Relaxed structures from a DFT study of Fe on Pb's site in PbZrO3 (Pbam)

They can include metastable forms and reference structures, such as a clean host or a free molecule. Learned potentials proposed many of the starting structures, and made any amorphous part.

A periodic cell (FeO48Pb15Zr16, charge +1, net moment 3 μB), relaxed in HSE06:
80
Lattice="-5.9157 0 8.2202 5.9157 0 8.2202 0 11.8259 0" pbc="T T T"
O 0.279 2.721 1.804
O -0.136 8.908 1.809
Zr 1.473 4.492 2.115
Zr -1.409 7.331 2.072
O -0.062 5.81 2.162
O -0.065 11.729 2.436
O -1.259 1.857 4.094
O 1.557 4.065 4.095
Pb 1.863 7.49 4.071
O -1.671 7.647 4.116
O 1.348 9.994 4.119
Pb -1.108 10.342 4.147
Pb 1.162 1.466 4.208
Pb -1.753 4.34 4.152
O -0.024 11.798 5.8
O -2.942 0.015 5.944
O -3.039 5.949 5.927
O 2.887 5.937 5.902
O -0.116 5.786 6.05
O 2.931 0.047 6.052
Zr 4.393 1.433 6.121
Zr 1.429 4.458 6.134
Zr -1.556 1.463 6.176
Zr -1.407 7.355 6.181
Zr -4.361 10.44 6.158
Zr 1.564 10.359 6.17
O 3.18 3.08 6.321
O -2.637 3.193 6.25
O -3.118 8.765 6.348
O 0.232 2.77 6.372
O 2.815 8.771 6.401
O -0.145 8.955 6.391
O -1.217 1.262 8.218
O 4.895 1.425 8.217
Pb 1.214 1.589 8.216
Fe -5.525 2.619 8.217
O -4.438 4.146 8.217
Pb -1.595 4.305 8.221
Pb 4.009 4.504 8.216
O 1.673 4.612 8.217
O -1.733 7.12 8.217
O 4.158 7.113 8.217
Pb 1.816 7.508 8.222
Pb -4.143 7.697 8.221
Pb 4.826 10.144 8.223
Pb -1.137 10.221 8.219
O -4.642 10.443 8.217
O 1.185 10.634 8.216
O 2.823 8.78 10.026
O -0.14 8.95 10.04
O 0.235 2.768 10.062
O 3.184 3.085 10.117
O -3.112 8.77 10.081
O -2.633 3.198 10.182
Zr 4.394 1.431 10.312
Zr -1.556 1.463 10.26
Zr 1.429 4.46 10.299
Zr -1.409 7.357 10.255
Zr -4.36 10.439 10.278
Zr 1.564 10.359 10.265
O 2.928 0.05 10.378
O -0.124 5.778 10.38
O -2.947 0.021 10.494
O 2.881 5.943 10.528
O -3.043 5.952 10.506
O -0.026 11.798 10.635
Pb 1.161 1.467 12.226
O -1.259 1.86 12.34
O 1.557 4.068 12.338
Pb -1.75 4.346 12.278
O -1.671 7.645 12.319
O 1.349 9.994 12.314
Pb -1.106 10.342 12.294
Pb 1.862 7.492 12.382
O -0.061 11.733 13.992
Zr 1.474 4.491 14.32
O -0.056 5.815 14.272
Zr -1.408 7.332 14.365
O 0.277 2.723 14.63
O -0.14 8.913 14.622

A periodic cell (FeO48Pb15Zr16, charge -1, net moment 3 μB), relaxed in HSE06:
80
Lattice="-5.9157 0 8.2202 5.9157 0 8.2202 0 11.8259 0" pbc="T T T"
O -0.134 8.91 1.831
O 0.25 2.752 1.995
Zr 1.423 4.442 2.062
Zr -1.41 7.337 2.068
O -0.046 5.835 2.154
O -0.076 11.706 2.399
O -1.317 1.785 4.114
O 1.652 4.087 4.113
Pb 1.862 7.4 4.061
O -1.656 7.678 4.11
O 1.338 9.995 4.115
Pb -1.115 10.381 4.11
Pb 1.135 1.556 4.162
Pb -1.817 4.316 4.187
O -3.014 5.933 5.823
O -0.052 11.758 5.825
O 2.871 5.971 5.91
O -2.956 0.003 5.996
O 2.932 0.043 6.024
O -0.099 5.802 6.022
Zr -1.551 1.438 6.17
Zr 4.423 1.443 6.186
Zr 1.428 4.463 6.154
Zr -1.413 7.346 6.168
Zr -4.366 10.412 6.159
Zr 1.569 10.382 6.151
O 0.254 2.743 6.281
O -2.665 3.162 6.264
O 3.195 3.105 6.353
O -3.12 8.741 6.356
O 2.829 8.801 6.423
O -0.133 8.922 6.433
O -1.184 1.289 8.218
O 4.693 1.311 8.217
Pb 1.221 1.619 8.217
Fe -5.382 2.63 8.217
Pb -1.748 4.364 8.218
Pb 4.103 4.388 8.218
O -4.17 4.518 8.217
O 1.616 4.543 8.216
O -1.768 7.059 8.217
O 4.201 7.173 8.217
Pb 1.841 7.53 8.226
Pb -4.152 7.646 8.222
Pb -1.104 10.229 8.22
Pb 4.801 10.169 8.224
O -4.651 10.428 8.217
O 1.203 10.661 8.216
O 2.837 8.811 10.005
O -0.126 8.916 9.997
O 3.199 3.111 10.082
O -3.112 8.749 10.072
Zr 4.423 1.442 10.248
O 0.258 2.74 10.152
O -2.661 3.167 10.167
Zr -1.551 1.439 10.266
Zr 1.426 4.465 10.28
Zr -1.414 7.347 10.268
Zr -4.364 10.413 10.277
Zr 1.568 10.384 10.284
O -2.962 0.011 10.44
O 2.926 0.049 10.408
O -0.108 5.794 10.409
O 2.863 5.98 10.514
O -3.02 5.939 10.611
O -0.055 11.755 10.608
Pb -1.816 4.324 12.248
Pb 1.134 1.556 12.274
O -1.316 1.786 12.319
O 1.652 4.09 12.319
O -1.655 7.679 12.324
O 1.339 9.993 12.318
Pb -1.115 10.382 12.331
Pb 1.861 7.403 12.392
O -0.07 11.71 14.029
O -0.04 5.841 14.277
O 0.249 2.754 14.439
Zr 1.423 4.442 14.373
Zr -1.41 7.34 14.37
O -0.138 8.916 14.599

A periodic cell (FeO48Pb15Zr16, charge -2, net moment 2 μB), relaxed in HSE06 with forces of up to 0.15 eV/Å left:
80
Lattice="-5.9157 0 8.2202 5.9157 0 8.2202 0 11.8259 0" pbc="T T T"
O 0.259 2.715 1.934
O -0.14 8.935 1.881
O -0.036 5.834 2.078
Zr -1.397 7.355 2.065
O -0.072 11.711 2.404
O -1.339 1.759 4.122
O 1.633 4.099 4.07
Pb 1.856 7.388 4.063
O -1.647 7.675 4.104
O 1.341 10.002 4.107
Pb -1.115 10.396 4.078
Pb 1.127 1.569 4.188
Pb -1.855 4.316 4.223
O -3.002 5.937 5.785
O -0.049 11.752 5.829
O 2.87 5.971 5.894
O 2.931 0.025 5.952
O -0.088 5.812 6.018
O -2.942 11.815 6.027
Zr 1.444 4.46 6.147
Zr 1.57 10.393 6.138
Zr -1.555 1.441 6.178
Zr 4.425 1.448 6.199
O 0.269 2.721 6.216
Zr -1.409 7.36 6.155
Zr -4.362 10.404 6.17
O 3.18 3.092 6.344
O -2.664 3.168 6.287
Zr -4.484 4.42 6.259
O -3.122 8.729 6.356
O 2.81 8.778 6.39
O -0.134 8.921 6.435
O 4.572 1.067 8.216
O -1.142 1.298 8.218
Pb 1.241 1.721 8.217
Fe -5.695 2.547 8.217
Pb -1.628 4.41 8.22
O 1.432 4.413 8.217
Pb 4.207 4.439 8.22
O -3.896 4.848 8.217
O -1.751 7.058 8.217
O 4.215 7.273 8.217
Pb -4.126 7.533 8.224
Pb 1.844 7.571 8.225
Pb -1.081 10.236 8.22
Pb 4.793 10.201 8.226
O -4.692 10.463 8.216
O 1.233 10.612 8.216
O 2.819 8.789 10.037
O -0.125 8.913 9.994
O 3.185 3.098 10.09
O -2.658 3.176 10.144
O -3.11 8.741 10.07
Zr 4.425 1.447 10.235
O 0.273 2.719 10.216
Zr -4.485 4.42 10.175
Zr -1.556 1.442 10.258
Zr 1.442 4.463 10.287
Zr -1.412 7.363 10.283
Zr -4.36 10.404 10.266
Zr 1.568 10.394 10.298
O -0.102 5.801 10.411
O -2.949 11.824 10.409
O 2.923 0.033 10.479
O 2.863 5.979 10.528
O -3.01 5.944 10.649
O -0.054 11.75 10.605
Pb 1.128 1.566 12.246
Pb -1.853 4.325 12.21
O -1.339 1.764 12.312
O -1.645 7.675 12.331
O 1.342 9.999 12.326
O 1.632 4.102 12.362
Pb 1.856 7.392 12.393
Pb -1.116 10.396 12.367
O -0.063 11.718 14.021
O -0.026 5.843 14.353
Zr -1.396 7.356 14.373
O 0.257 2.718 14.501
O -0.148 8.943 14.547

A periodic cell (FeO48Pb15Zr16, charge -3, net moment 1 μB), relaxed in HSE06:
80
Lattice="-5.9157 0 8.2202 5.9157 0 8.2202 0 11.8259 0" pbc="T T T"
O 0.197 2.71 1.92
O -0.161 8.942 1.918
O -0.016 5.848 2.009
Zr -1.4 7.332 2.062
O -0.078 11.707 2.407
Pb 1.856 7.366 3.997
O -1.36 1.729 4.122
O 1.61 4.083 4.05
O -1.627 7.654 4.098
O 1.32 10.009 4.106
Pb -1.121 10.382 4.053
Pb 1.102 1.611 4.17
Pb -1.891 4.334 4.285
O -2.98 5.931 5.771
O 2.864 5.961 5.896
O -0.074 11.739 5.864
O 2.925 0.008 5.962
O -0.101 5.794 6.046
Zr 1.449 4.451 6.117
Zr 1.559 10.387 6.127
O -2.967 11.82 6.05
Zr -1.56 1.423 6.178
Zr 4.404 1.44 6.21
O 0.24 2.72 6.186
Zr -1.407 7.363 6.152
Zr -4.378 10.4 6.17
O 3.123 3.055 6.346
O -2.659 3.184 6.308
O -3.133 8.718 6.293
Zr -4.485 4.367 6.402
O 2.805 8.781 6.381
O -0.135 8.92 6.424
O 4.608 1.012 8.216
O -1.154 1.323 8.217
Pb 1.245 1.795 8.216
Fe -5.75 2.589 8.217
O 1.367 4.321 8.216
Pb 4.187 4.432 8.216
Pb -1.564 4.468 8.22
O -3.795 5.134 8.218
O -1.726 7.131 8.217
O 4.221 7.362 8.218
Pb -4.144 7.517 8.22
Pb 1.854 7.606 8.221
Pb -1.062 10.236 8.22
Pb 4.771 10.164 8.222
O -4.696 10.439 8.217
O 1.236 10.555 8.217
Zr -4.486 4.367 10.036
O -0.13 8.916 10.008
O 3.125 3.058 10.087
O -2.655 3.19 10.124
O -3.126 8.725 10.138
O 2.809 8.786 10.051
Zr 4.404 1.44 10.223
O 0.243 2.718 10.247
Zr -1.559 1.425 10.256
Zr 1.448 4.452 10.315
Zr -1.409 7.364 10.284
Zr -4.377 10.401 10.266
Zr 1.559 10.388 10.308
O -2.971 0 10.386
O -0.11 5.787 10.383
O 2.924 0.009 10.472
O 2.86 5.964 10.531
O -0.077 11.737 10.567
O -2.985 5.936 10.664
Pb -1.889 4.339 12.15
Pb 1.102 1.616 12.266
O -1.358 1.731 12.311
O -1.625 7.654 12.337
O 1.318 10.008 12.328
O 1.609 4.083 12.382
Pb 1.856 7.367 12.45
Pb -1.12 10.38 12.384
O -0.077 11.708 14.026
O -0.012 5.851 14.425
Zr -1.399 7.333 14.375
O 0.196 2.711 14.514
O -0.164 8.944 14.516

A periodic cell (FeO48Pb15Zr16, charge -4), relaxed in HSE06 with forces of up to 0.14 eV/Å left:
80
Lattice="-5.9157 0 8.2202 5.9157 0 8.2202 0 11.8259 0" pbc="T T T"
O -0.164 8.944 1.947
O 0.24 2.658 1.959
O -0.021 5.858 2.028
Zr -1.413 7.338 2.067
O -0.067 11.7 2.411
O 1.574 4.092 4.039
Pb 1.835 7.336 3.972
Pb -1.118 10.416 4.033
O -1.348 1.704 4.129
Pb 1.113 1.657 4.138
O -1.627 7.661 4.105
O 1.339 10.018 4.107
Pb -1.919 4.334 4.318
O -2.993 5.933 5.781
O 2.842 5.985 5.851
O -0.081 11.718 5.904
O 2.965 11.81 6.006
Zr 1.467 4.449 6.124
O -0.111 5.787 6.058
Zr -1.403 7.366 6.149
Zr 1.57 10.403 6.123
O -2.968 11.822 6.063
Zr -1.55 1.422 6.173
Zr 4.424 1.48 6.232
O 0.22 2.731 6.18
Zr -4.379 10.407 6.167
O 3.073 3.031 6.26
O -2.692 3.168 6.309
O -3.132 8.716 6.305
O 2.807 8.784 6.387
O -0.118 8.9 6.439
Zr -4.533 4.354 6.453
O 4.709 1.011 8.216
O -1.152 1.338 8.217
Pb 1.227 1.812 8.216
Fe -5.865 2.616 8.217
O 1.305 4.282 8.216
Pb 4.319 4.42 8.216
Pb -1.535 4.469 8.22
O -3.757 5.113 8.218
O -1.727 7.128 8.217
O 4.249 7.435 8.218
Pb -4.129 7.528 8.22
Pb 1.847 7.632 8.221
Pb 4.762 10.146 8.222
Pb -1.041 10.245 8.22
O -4.694 10.404 8.217
O 1.249 10.539 8.217
Zr -4.533 4.355 9.985
O 2.81 8.787 10.046
O -0.114 8.896 9.993
O -2.688 3.173 10.123
O -3.125 8.722 10.126
Zr 4.424 1.482 10.201
O 3.073 3.033 10.175
Zr -1.549 1.423 10.262
O 0.222 2.729 10.252
Zr 1.465 4.45 10.309
Zr -1.405 7.367 10.287
Zr -4.377 10.408 10.268
Zr 1.57 10.404 10.312
O -2.97 0.001 10.373
O -0.119 5.78 10.371
O 2.966 11.808 10.428
O -0.083 11.716 10.527
O 2.839 5.987 10.576
O -2.997 5.938 10.655
Pb -1.917 4.339 12.117
O -1.346 1.707 12.305
Pb 1.114 1.663 12.299
O -1.624 7.662 12.331
O 1.337 10.017 12.326
O 1.57 4.093 12.394
Pb -1.117 10.412 12.402
Pb 1.836 7.338 12.474
O -0.066 11.701 14.021
O -0.017 5.861 14.406
Zr -1.413 7.339 14.371
O 0.241 2.657 14.476
O -0.166 8.946 14.486

A periodic cell (FeO48Pb15Zr16, charge -4, net moment 2 μB), relaxed in HSE06:
80
Lattice="-5.9157 0 8.2202 5.9157 0 8.2202 0 11.8259 0" pbc="T T T"
O -0.156 8.943 1.947
O -0.053 5.85 2.021
O 0.246 2.633 2.059
Zr -1.412 7.355 2.075
O -0.09 11.681 2.378
Pb 1.84 7.333 3.989
Pb -1.115 10.401 4.034
O -1.396 1.662 4.129
Pb 1.128 1.679 4.112
O 1.619 4.089 4.064
O -1.624 7.665 4.114
O 1.321 10.034 4.108
Pb -1.899 4.346 4.336
O -2.997 5.93 5.775
O 2.834 6.003 5.83
O -0.102 11.698 5.933
O 2.953 11.808 6.005
O -2.981 0.003 6.086
O 0.24 2.719 6.14
Zr 1.484 4.449 6.143
O -0.102 5.786 6.059
Zr 1.557 10.397 6.126
Zr -1.551 1.419 6.176
Zr 4.405 1.449 6.197
Zr -1.404 7.361 6.156
Zr -4.374 10.402 6.169
O 3.125 3.055 6.347
O -2.666 3.182 6.297
O -3.124 8.725 6.31
Zr -4.527 4.348 6.442
O 2.804 8.785 6.38
O -0.117 8.891 6.44
O 4.626 1.062 8.216
O -1.148 1.388 8.217
Pb 1.236 1.803 8.216
Fe -5.703 2.562 8.218
O 1.208 4.245 8.216
Pb -1.55 4.446 8.219
Pb 4.306 4.538 8.216
O -3.795 5.142 8.219
O -1.727 7.126 8.217
O 4.257 7.447 8.218
Pb -4.13 7.526 8.221
Pb 1.855 7.627 8.22
Pb -1.048 10.248 8.22
Pb 4.771 10.176 8.221
O -4.705 10.415 8.217
O 1.252 10.522 8.216
Zr -4.527 4.35 9.998
O -0.113 8.886 9.992
O 3.126 3.057 10.087
O -2.663 3.187 10.136
O -3.117 8.732 10.121
O 2.808 8.789 10.053
Zr 4.404 1.45 10.236
O -2.984 0.009 10.349
Zr -1.551 1.419 10.259
O 0.242 2.717 10.292
Zr 1.482 4.45 10.29
Zr -1.406 7.361 10.28
Zr -4.373 10.403 10.266
Zr 1.558 10.397 10.309
O -0.109 5.779 10.372
O 2.952 11.808 10.426
O -0.104 11.696 10.499
O 2.83 6.007 10.599
O -3.001 5.936 10.661
Pb -1.897 4.351 12.099
O -1.394 1.666 12.304
Pb 1.129 1.683 12.323
O -1.622 7.665 12.322
O 1.321 10.031 12.325
O 1.618 4.089 12.367
Pb -1.115 10.397 12.402
Pb 1.84 7.333 12.457
O -0.088 11.682 14.053
O 0.246 2.633 14.375
O -0.049 5.853 14.414
Zr -1.411 7.356 14.363
O -0.159 8.946 14.487

A periodic cell (FeO48Pb15Zr16, charge +4), relaxed in HSE06 with forces of up to 0.14 eV/Å left:
80
Lattice="-5.9157 0 8.2202 5.9157 0 8.2202 0 11.8259 0" pbc="T T T"
O 0.013 8.872 1.628
O 0.198 2.695 1.674
O -0.151 5.725 1.94
Zr -1.362 7.378 2.065
Zr 1.491 10.313 2.307
O -0.039 11.676 2.433
O -1.22 1.798 4.085
O 1.169 4.196 4.086
O -1.712 7.628 4.086
Pb 1.827 7.223 4.207
O 1.541 9.853 4.165
Pb -1.363 10.476 4.248
Pb 1.157 1.429 4.288
Pb -1.352 4.329 4.311
O -0.01 11.761 5.757
O -3.134 6.011 5.932
O -2.891 11.706 5.905
O 2.8 6.022 5.999
O 2.942 11.811 6.012
Zr 4.356 1.401 6.09
O -2.749 3.129 6.08
Zr -4.369 4.435 6.086
O -0.222 5.705 6.088
Zr -1.609 1.469 6.206
O 3.087 3.004 6.228
Zr 1.564 4.356 6.16
Zr -1.44 7.373 6.175
Zr 1.505 10.317 6.231
O 0.165 2.74 6.312
O -0.102 8.897 6.37
O -3.042 8.877 6.622
O 2.985 8.877 6.597
O -4.237 1.223 8.215
O -1.243 1.19 8.219
O 4.934 1.447 8.217
Pb 1.154 1.559 8.215
Fe -5.311 2.281 8.217
O -4.598 3.935 8.217
Pb -1.125 4.638 8.222
O 1.373 4.55 8.218
Pb 4.49 4.739 8.214
O -1.629 7.014 8.218
O 4.188 7.043 8.218
Pb 1.817 7.378 8.222
Pb -4.188 7.534 8.218
Pb 4.436 10.075 8.223
Pb -1.346 10.162 8.217
O 1.223 10.681 8.216
O -3.039 8.878 9.816
O 2.987 8.882 9.832
O 0.174 2.733 10.121
O -0.094 8.888 10.059
Zr -1.609 1.471 10.23
O 3.094 3.012 10.21
Zr 1.502 10.318 10.204
Zr 4.356 1.401 10.344
Zr -4.369 4.437 10.348
Zr 1.566 4.356 10.276
O -0.23 5.697 10.344
Zr -1.44 7.376 10.262
O -2.743 3.136 10.352
O 2.791 6.033 10.433
O 2.937 11.817 10.408
O -3.137 6.014 10.505
O -2.896 11.713 10.538
O -0.014 11.757 10.681
Pb 1.157 1.432 12.142
Pb -1.354 4.338 12.129
Pb 1.825 7.225 12.237
Pb -1.371 10.482 12.195
O 1.167 4.198 12.348
O -1.709 7.624 12.349
O 1.551 9.852 12.268
O -1.217 1.803 12.35
O -0.039 11.674 13.996
Zr 1.492 10.312 14.127
Zr -1.361 7.38 14.372
O -0.147 5.728 14.497
O 0.195 2.697 14.762
O 0.015 8.871 14.806

A periodic cell (FeO48Pb15Zr16, net moment 2 μB), relaxed in HSE06 with forces of up to 0.15 eV/Å left:
80
Lattice="-5.9157 0 8.2202 5.9157 0 8.2202 0 11.8259 0" pbc="T T T"
O -0.14 8.919 1.825
O 0.263 2.747 1.895
Zr 1.433 4.469 2.095
Zr -1.413 7.337 2.069
O -0.049 5.836 2.164
O -0.058 11.727 2.425
O -1.279 1.825 4.097
O 1.614 4.072 4.109
Pb 1.863 7.446 4.075
O -1.668 7.663 4.114
O 1.349 9.993 4.118
Pb -1.106 10.359 4.128
Pb 1.146 1.503 4.165
Pb -1.803 4.339 4.173
O -0.029 11.783 5.809
O -3.023 5.932 5.883
O 2.883 5.948 5.9
O -2.939 0.003 5.959
O -0.098 5.803 6.027
O 2.947 0.039 6.072
Zr 1.419 4.458 6.148
Zr -1.548 1.447 6.169
Zr 4.414 1.446 6.16
O -2.654 3.168 6.243
Zr -1.41 7.349 6.177
Zr -4.359 10.429 6.158
Zr 1.571 10.375 6.162
O 0.24 2.76 6.333
O 3.18 3.088 6.354
O -3.123 8.75 6.355
O 2.814 8.78 6.408
O -0.146 8.946 6.407
O -1.2 1.28 8.218
O 4.87 1.412 8.217
Pb 1.218 1.59 8.217
Fe -5.492 2.655 8.217
O -4.316 4.253 8.218
Pb -1.727 4.298 8.219
Pb 4.047 4.436 8.217
O 1.668 4.604 8.217
O -1.753 7.098 8.217
O 4.169 7.148 8.217
Pb 1.819 7.517 8.221
Pb -4.152 7.676 8.221
Pb -1.129 10.218 8.219
Pb 4.819 10.155 8.223
O -4.645 10.425 8.217
O 1.184 10.64 8.216
O 2.821 8.787 10.02
O -0.141 8.942 10.024
O 0.243 2.758 10.101
O 3.183 3.091 10.082
O -3.116 8.757 10.074
O -2.651 3.173 10.19
Zr -1.548 1.448 10.267
Zr 4.414 1.445 10.274
Zr 1.418 4.46 10.285
Zr -1.411 7.35 10.259
Zr -4.358 10.43 10.278
Zr 1.571 10.375 10.273
O 2.944 0.042 10.36
O -0.105 5.797 10.404
O -2.944 0.009 10.479
O -3.027 5.936 10.549
O 2.878 5.954 10.529
O -0.031 11.782 10.625
Pb 1.145 1.503 12.269
O -1.279 1.828 12.337
O 1.612 4.073 12.324
Pb -1.802 4.343 12.26
O -1.668 7.662 12.32
O 1.35 9.993 12.316
Pb -1.105 10.358 12.312
Pb 1.862 7.447 12.376
O -0.055 11.73 14.005
Zr 1.433 4.468 14.34
O -0.044 5.84 14.269
Zr -1.412 7.338 14.367
O 0.262 2.749 14.54
O -0.143 8.922 14.606

A periodic cell (FeO48Pb15Zr16, net moment 4 μB), relaxed in HSE06:
80
Lattice="-5.9157 0 8.2202 5.9157 0 8.2202 0 11.8259 0" pbc="T T T"
O -0.154 8.928 1.823
O 0.289 2.738 1.908
Zr 1.438 4.492 2.105
Zr -1.421 7.34 2.066
O -0.046 5.846 2.169
O -0.06 11.732 2.43
Pb 1.144 1.53 4.124
O -1.285 1.828 4.097
O 1.63 4.088 4.112
Pb 1.862 7.478 4.074
O -1.67 7.668 4.115
O 1.337 9.985 4.116
Pb -1.112 10.351 4.122
Pb -1.797 4.316 4.16
O -0.034 11.781 5.808
O -3.013 5.932 5.901
O 2.893 5.944 5.9
O -2.95 0.011 5.968
O 2.942 0.028 6.043
O -0.08 5.825 6.036
Zr 1.422 4.469 6.15
Zr -1.54 1.443 6.166
Zr 4.392 1.433 6.158
O -2.662 3.156 6.243
Zr -1.408 7.35 6.175
Zr -4.365 10.426 6.16
Zr 1.558 10.376 6.161
O 0.242 2.772 6.334
O 3.191 3.092 6.34
O -3.136 8.751 6.348
O 2.8 8.771 6.402
O -0.154 8.954 6.403
O -1.205 1.288 8.218
O 4.789 1.342 8.217
Pb 1.204 1.617 8.217
Fe -5.337 2.451 8.217
O -4.272 4.312 8.217
Pb -1.788 4.295 8.219
Pb 4.06 4.405 8.218
O 1.714 4.602 8.217
O -1.755 7.14 8.217
O 4.161 7.12 8.217
Pb 1.818 7.512 8.221
Pb -4.138 7.655 8.221
Pb -1.132 10.206 8.219
Pb 4.809 10.18 8.222
O -4.659 10.459 8.217
O 1.187 10.637 8.216
O 2.806 8.778 10.026
O -0.15 8.95 10.028
O 0.244 2.77 10.1
O 3.193 3.096 10.096
O -3.13 8.757 10.082
O -2.659 3.159 10.19
Zr -1.54 1.443 10.269
Zr 4.391 1.433 10.276
Zr 1.421 4.47 10.284
Zr -1.409 7.351 10.26
Zr -4.365 10.426 10.275
Zr 1.558 10.376 10.273
O 2.939 0.031 10.389
O -0.086 5.82 10.395
O -2.955 0.016 10.468
O -3.017 5.935 10.531
O 2.888 5.949 10.529
O -0.035 11.78 10.625
Pb 1.143 1.53 12.31
O -1.285 1.83 12.338
O 1.63 4.089 12.322
Pb -1.796 4.321 12.274
O -1.67 7.668 12.319
O 1.337 9.985 12.317
Pb -1.111 10.35 12.317
Pb 1.861 7.479 12.377
O -0.057 11.734 14.001
Zr 1.439 4.491 14.329
O -0.041 5.849 14.263
Zr -1.42 7.341 14.371
O 0.288 2.738 14.527
O -0.157 8.931 14.607

A periodic cell (FeO48Pb15Zr16, charge -2, net moment 4 μB), relaxed in HSE06:
80
Lattice="-5.9157 0 8.2202 5.9157 0 8.2202 0 11.8259 0" pbc="T T T"
O -0.122 8.929 1.877
O 0.252 2.755 2.058
Zr 1.425 4.455 2.066
Zr -1.385 7.361 2.086
O -0.01 5.874 2.211
O -0.077 11.692 2.373
O -1.408 1.709 4.086
O 1.688 4.106 4.134
Pb 1.863 7.397 4.078
O -1.643 7.699 4.126
O 1.356 10.018 4.118
Pb -1.1 10.406 4.096
Pb 1.177 1.632 4.17
Pb -1.792 4.328 4.256
O -2.992 5.924 5.822
O 2.882 5.987 5.862
O -0.057 11.733 5.863
O -0.075 5.807 6.027
O 2.955 0.019 6.059
O 0.252 2.707 6.067
O -2.937 11.818 6.055
Zr -1.535 1.443 6.154
Zr 4.429 1.439 6.193
O -2.659 3.172 6.225
Zr 1.473 4.463 6.209
Zr -1.393 7.353 6.17
Zr -4.355 10.418 6.154
Zr 1.576 10.39 6.159
O 3.116 3.045 6.431
O -3.113 8.739 6.365
O 2.831 8.781 6.408
O -0.117 8.908 6.436
O 4.786 1.227 8.216
O -1.189 1.468 8.218
Pb 1.209 1.76 8.22
Fe -5.565 2.752 8.218
O 0.923 4.14 8.216
Pb -1.637 4.342 8.22
O -4.242 4.455 8.217
Pb 4.039 4.468 8.22
O -1.751 7.089 8.217
O 4.282 7.242 8.217
Pb 1.895 7.535 8.218
Pb -4.131 7.661 8.224
Pb -1.073 10.21 8.224
Pb 4.822 10.2 8.225
O -4.657 10.393 8.216
O 1.231 10.572 8.216
O 3.119 3.049 10.005
O 2.84 8.788 10.02
O -0.11 8.899 9.995
O -3.1 8.752 10.06
Zr 4.428 1.438 10.241
O -2.651 3.18 10.207
Zr 1.473 4.468 10.222
Zr -1.535 1.441 10.281
Zr -1.396 7.352 10.267
Zr -4.355 10.417 10.283
Zr 1.576 10.387 10.276
O -2.948 0.003 10.382
O 2.947 0.025 10.369
O 0.26 2.7 10.361
O -0.087 5.796 10.402
O -3.002 5.934 10.606
O 2.878 5.991 10.579
O -0.065 11.727 10.565
Pb -1.79 4.327 12.174
Pb 1.18 1.635 12.262
O -1.403 1.718 12.346
O 1.685 4.104 12.297
O -1.644 7.695 12.31
O 1.356 10.018 12.316
Pb 1.863 7.401 12.381
Pb -1.099 10.402 12.35
O -0.07 11.698 14.055
O 0.003 5.884 14.223
O 0.252 2.757 14.377
Zr 1.428 4.452 14.368
Zr -1.382 7.36 14.353
O -0.132 8.938 14.551

A periodic cell (FeO48Pb15Zr16, charge -4, net moment 2 μB), relaxed in HSE06:
80
Lattice="-5.9157 0 8.2202 5.9157 0 8.2202 0 11.8259 0" pbc="T T T"
O -0.149 8.952 1.932
O 0.241 2.663 2.046
O -0.01 5.87 2.085
Zr -1.387 7.353 2.085
O -0.079 11.694 2.39
Pb 1.852 7.314 3.997
O -1.422 1.671 4.117
Pb 1.141 1.673 4.115
O 1.644 4.091 4.073
O -1.6 7.688 4.118
O 1.33 10.032 4.114
Pb -1.101 10.404 4.061
Pb -1.886 4.345 4.312
O -2.967 5.932 5.771
O 2.865 5.995 5.834
O -0.089 11.715 5.913
O 2.95 11.818 6.014
O -2.969 0.004 6.082
O 0.243 2.716 6.101
O -0.067 5.805 6.059
Zr 1.569 10.391 6.137
Zr -1.544 1.426 6.164
Zr 4.417 1.443 6.202
Zr 1.493 4.443 6.156
Zr -1.387 7.364 6.157
Zr -4.365 10.4 6.165
O -2.66 3.191 6.295
O -3.11 8.735 6.319
O 3.123 3.05 6.383
Zr -4.514 4.361 6.43
O 2.826 8.786 6.41
O -0.107 8.907 6.44
O 4.653 1.041 8.215
O -1.147 1.409 8.217
Pb 1.223 1.779 8.214
Fe -5.737 2.601 8.218
O 1.104 4.178 8.214
Pb -1.548 4.433 8.216
Pb 4.188 4.497 8.227
O -3.822 5.153 8.218
O -1.719 7.146 8.218
O 4.289 7.338 8.217
Pb -4.124 7.536 8.221
Pb 1.907 7.561 8.21
Pb -1.045 10.229 8.22
Pb 4.782 10.203 8.219
O -4.697 10.44 8.217
O 1.244 10.558 8.216
Zr -4.514 4.365 10.009
O 2.83 8.786 10.021
O -0.106 8.903 9.995
O 3.125 3.048 10.059
O -2.653 3.197 10.138
O -3.104 8.741 10.117
Zr 4.417 1.439 10.231
Zr -1.541 1.425 10.269
O 0.248 2.716 10.329
Zr 1.496 4.446 10.268
Zr -1.388 7.362 10.277
Zr -4.364 10.401 10.269
Zr 1.57 10.386 10.297
O -2.974 0.011 10.356
O -0.071 5.799 10.375
O 2.951 11.813 10.414
O -0.092 11.713 10.517
O 2.861 5.998 10.63
O -2.973 5.939 10.66
Pb -1.88 4.344 12.115
O -1.421 1.683 12.316
Pb 1.146 1.684 12.315
O -1.608 7.682 12.32
O 1.33 10.033 12.319
O 1.641 4.088 12.357
Pb -1.098 10.403 12.377
Pb 1.842 7.3 12.45
O -0.08 11.694 14.043
O 0.006 5.881 14.341
O 0.241 2.662 14.388
Zr -1.381 7.351 14.354
O -0.153 8.957 14.502
